Crystal	Space group	System	lab value	Method	Remark	Volume [A^3/atom]
orthorhombic Ga₂Y	Cmcm	-	Ga2Y (P6/mmm): volume = 21.05 Å³/atom (diffraction)	DFT-r2SCAN	-	21.4
rhombohedral Al₄Ni₂AgIr	R3̄m	-	-	DFT-PBEsol	-	13.2
In2Pb7	P-31m	-	-	SevenNet-0 (machine-learned potential)	-	31.1
tetragonal Al₂Mn₂Y	I4/mmm	-	-	DFT-r2SCAN	not the ground state; doubtful	19.3
orthorhombic Mn₄TiTaB₂	Amm2	+1.6% [100] uniaxial strain	-	DFT-PBEsol	-	10.6
orthorhombic copper indium telluride (CuInTe₂)	Pmn2₁	under biaxial strain of -1.5% in the (001) plane	unstrained CuInTe2 (I-42d): volume = 29.33 Å³/atom (diffraction)	DFT-r2SCAN	-	30.1
LaCdPS	R-3m	-	-	DFT-r2SCAN	-	25.0
orthorhombic SnPb₃S₄	Pmn2₁	-	-	PET-MAD-S 1.6 (machine-learned potential)	-	26.7
trigonal AlIn₂PAs₂	P3m1	under 3 GPa	-	DFT-HSE06	-	24.5
α′-Ag3In	Pm-3m	+2.4% uniaxial strain along [110]	unstrained Ag3In (Pm-3m): volume = 17.79 Å³/atom (diffraction)	vdW-DF2	-	21.8
BeTiIrGa	F-43m	-	-	DFT-r2SCAN	-	13.3
YSc4Ir5	P4/mmm	+0.8% biaxial strain in the (001) plane	-	DFT-r2SCAN	-	17.4
CaLa3Pt2Si2	Pm	-	-	PET-MAD-S 1.6 (machine-learned potential)	-	25.3
tetragonal VTiGe	I4/mmm	-	-	DFT-PBEsol	-	14.7
trigonal Al₆Cu₃Ag	P3m1	-	-	LAK	-	15.7
rhombohedral Sc₂ZnO	R3̄m	-	-	DFT-HSE06	-	15.4
orthorhombic NiLa₂Sb	Pnma	-2% [001] uniaxial strain	-	DFT-r2SCAN	-	27.6
monoclinic NiW₃Zr₂	C2	under 8 GPa	-	EAM (force field)	-	16.4
tetragonal silver zinc tin sulfide (Ag₂ZnSnS₄)	I4̄2m	-	-	PBEsol+U	-	22.1
trigonal ordered Ba₀.₅Sr₀.₅PtO₃	P3m1	-	-	mBEEF	-	15.4
monoclinic Cd₃MnMg₄S₄Te₄	Cm	+1.5% [010] uniaxial strain	-	DFT-PBEsol	-	27.8
TiSnS2Se2	Cm	-2.4% uniaxial strain along [010]	-	r²SCAN+D3(BJ)	-	22.8
tetragonal Ta₅V₃	P4/mmm	-	-	PET-OMat-S (machine-learned potential)	-	16.5
FeNiPt2	P-1	-	-	DFT-PBEsol	-	13.2